First-principles data

According to SevenNet-0 (machine-learned potential), alpha-quartz-type GaAsO₄ in P3₁21 has a volume of 14.6 Å³ per atom. Experimentally, it has a volume of 13.63 Å³/atom (293 K, diffraction).